First-principles data

Crystal	Space group	Case	Functional	Remark	Result	experiment
C15 NbCo2	Fd-3m	-1.5% biaxial strain in the (001) plane	DFT (PBE)	-	density of states within about 0.2 eV of the Fermi level 1.602 states/eV per atom; largest spin moment on one atom 0.002 μB; energy relative to the unstrained cell 7.137 meV/atom; mean in-plane stress, positive in tension -5.872 GPa	-
Cu4In3Sn	Pmm2, no. 25	uniaxial strain ε = +2.4% along [001]	DFT (LDA)	-	density of states within about 0.2 eV of the Fermi level 0.306 states/eV per atom	-
TaVS5	I4mm, no. 107	-	rev-vdW-DF2	-	density of states within about 0.2 eV of the Fermi level 0.586 states/eV per atom	-
PbSiAs2	R3m	-	DFT (LDA)	-	density of states within about 0.2 eV of the Fermi level 0.171 states/eV per atom; mean Fermi velocity 3.964 10⁵ m/s	-
Ta2MoRu3Si3	Amm2, no. 38	-	DFT (LDA)	-	density of states within about 0.2 eV of the Fermi level 0.685 states/eV per atom	-
CuGaO2	R3m, no. 160	under an applied pressure of 6 GPa	r²SCAN+D4	-	density of states within about 0.2 eV of the Fermi level 0.349 states/eV per atom; mean Fermi velocity 1.763 10⁵ m/s	-
Cr2PSb	P-6m2, no. 187	at the lattice parameters of Cr2PAs	DFT (PBE)	-	density of states within about 0.2 eV of the Fermi level 0.599 states/eV per atom; mean Fermi velocity 2.810 10⁵ m/s; spin polarisation near the Fermi level 33.16 %; largest spin moment on one atom 1.909 μB	-
W2Ta3	Fmmm, no. 69	-	rVV10	-	density of states within about 0.2 eV of the Fermi level 0.855 states/eV per atom	-
VGeO4	Cmmm	-	MS2	-	density of states within about 0.2 eV of the Fermi level 0.218 states/eV per atom; spin polarisation near the Fermi level 100 %; largest spin moment on one atom 1.039 μB	-
L10 NiCu	P4/mmm, no. 123	(100) plane strained biaxially by +4.5%, remaining dimensions unchanged	DFT (LDA)	doubtful	density of states within about 0.2 eV of the Fermi level 1.175 states/eV per atom	-
W4Ti	I4/m, no. 87	-	DFT (PBE)	-	density of states within about 0.2 eV of the Fermi level 0.575 states/eV per atom; Drude plasma energy (mean over directions) 5.838 eV; Drude plasma energy (in the basal plane) 5.632 eV; Drude plasma energy (along c) 6.229 eV; resistivity times mean free path, ρλ (mean over directions) 9.281 10⁻¹⁶ Ω m²; resistivity times mean free path, ρλ (in the basal plane) 10.26 10⁻¹⁶ Ω m²	-
Ag2Y	Fd-3m, no. 227	-	DFT (r2SCAN)	-	density of states within about 0.2 eV of the Fermi level 0.767 states/eV per atom	-
MoIrSi	F-43m, no. 216	at the lattice parameters of MoCoSi	DFT (PBEsol)	-	density of states within about 0.2 eV of the Fermi level 0.592 states/eV per atom; mean Fermi velocity 4.757 10⁵ m/s	-
L12 NbRu3	Pm-3m, no. 221	under an applied pressure of 7.5 GPa	DFT (PBEsol)	-	density of states within about 0.2 eV of the Fermi level 1.052 states/eV per atom; mean Fermi velocity 5.132 10⁵ m/s; shear modulus (Hill average) 153.9 GPa; Young's modulus (Hill average) 399.1 GPa; elastic constant C11 462.5 GPa; elastic constant C12 258.9 GPa	-
Ti2InN MAX phase	-	-	DFT (r2SCAN)	-	density of states within about 0.2 eV of the Fermi level 0.533 states/eV per atom	-
B2 RhIn	-	-	LAK	-	density of states within about 0.2 eV of the Fermi level 0.501 states/eV per atom; Drude plasma energy (mean over directions) 4.957 eV; resistivity times mean free path, ρλ (mean over directions) 14.24 10⁻¹⁶ Ω m²	-
Ru6Ge2Si	P-6, no. 174	(0001) plane strained biaxially by +1%, remaining dimensions unchanged	DFT (LDA)	-	density of states within about 0.2 eV of the Fermi level 0.832 states/eV per atom; energy relative to the unstrained cell 4.926 meV/atom; mean in-plane stress, positive in tension 5.469 GPa	-
MnZn3	Pm-3m, no. 221	-	DFT (LDA)	not the ground state	density of states within about 0.2 eV of the Fermi level 0.479 states/eV per atom; mean Fermi velocity 3.990 10⁵ m/s; spin polarisation near the Fermi level 13.88 %; largest spin moment on one atom 1.829 μB	MnZn3 (α): ordered moment 2.5 μB (for Mn, neutron diffraction)
Zr2NbV2Re	C2/m, no. 12	-1.5% (010) biaxial strain	DFT (PBE)	-	density of states within about 0.2 eV of the Fermi level 1.107 states/eV per atom; energy relative to the unstrained cell 6.025 meV/atom; mean in-plane stress, positive in tension -3.736 GPa	-
TiYO3	P3m1, no. 156	under an applied pressure of 20 GPa	DFT (LDA)	-	density of states within about 0.2 eV of the Fermi level 0.531 states/eV per atom; spin polarisation near the Fermi level 51.57 %; largest spin moment on one atom 0.461 μB	TiYO3 (Pnma): ordered moment 0.753 μB (for Ti, the component along the 7.6 Å axis, at 2 K, by neutron diffraction, on a powder)
RhPt	R-3m, no. 166	-	DFT (PBE)	-	density of states within about 0.2 eV of the Fermi level 1.657 states/eV per atom; mean Fermi velocity 4.342 10⁵ m/s	-
Al2PBi	R3m, no. 160	at the lattice parameters of Al2PSb	DFT (PBEsol)	-	density of states within about 0.2 eV of the Fermi level 0.076 states/eV per atom; shear modulus (Hill average) 27.94 GPa; Young's modulus (Hill average) 73.81 GPa; elastic constant C11 108.5 GPa; elastic constant C12 50.29 GPa; elastic constant C13 42.66 GPa	-
TiAl2	Cmmm, no. 65	at the lattice parameters of MoAl2	LAK	-	density of states within about 0.2 eV of the Fermi level 0.464 states/eV per atom	-
WNbO4	P-6m2, no. 187	-1% (0001) biaxial strain	r²SCAN+D3(BJ)	-	density of states within about 0.2 eV of the Fermi level 0.428 states/eV per atom	-
Ag3Ni3Sn2	P-4m2, no. 115	-	DFT (LDA)	-	density of states within about 0.2 eV of the Fermi level 0.496 states/eV per atom	-
rutile WO2	-	-	DFT (PBEsol)	-	density of states within about 0.2 eV of the Fermi level 0.246 states/eV per atom	-
YGa2	P6/mmm, no. 191	-	WC	-	density of states within about 0.2 eV of the Fermi level 0.400 states/eV per atom; mean Fermi velocity 6.492 10⁵ m/s	-
WMoP2I2	P-6m2, no. 187	under an applied pressure of 8 GPa	PBE+D3(BJ)	-	density of states within about 0.2 eV of the Fermi level 0.470 states/eV per atom	-
ZrTaSi2	Pmmm, no. 47	-	DFT (PBEsol)	-	density of states within about 0.2 eV of the Fermi level 0.518 states/eV per atom; mean Fermi velocity 5.760 10⁵ m/s	-
SrAl4	I4/mmm	-	DFT (PBEsol)	-	density of states within about 0.2 eV of the Fermi level 0.256 states/eV per atom	-
Ni3IrGe2Si2	I4mm, no. 107	-3% axial strain along [110] at fixed cross-section	DFT (r2SCAN)	-	density of states within about 0.2 eV of the Fermi level 0.204 states/eV per atom	-
1T-TaSe2	-	-	DFT (LDA)	-	density of states within about 0.2 eV of the Fermi level 0.469 states/eV per atom; mean Fermi velocity 5.983 10⁵ m/s	-